CoH (Fm-3m): calculated and measured properties

Lattice constant a. Calculations give 3.652 Å with DFT-PBEsol and 3.7 Å with DFT-PBE. Measurements give 3.712 Å (powder, 95 K, neutron diffraction).